Calculated properties

DFT (PBE) run on Li2BaSi (space group Pmmn) finished: lattice constant a = 4.667 Å, b = 6.679 Å, c-axis length = 6.390 Å; vs experimental value: a = 6.74, b = 4.682, c = 6.265 Å (295 K, X-ray diffraction, on the paper's own axes)
DFT (PBE) run on InGaO3 (space group P63/mmc), neutral fluorine interstitial (F_i), 30 atoms per supercell finished: calculated energy of the lowest unoccupied state relative to the highest occupied state = 0.000 eV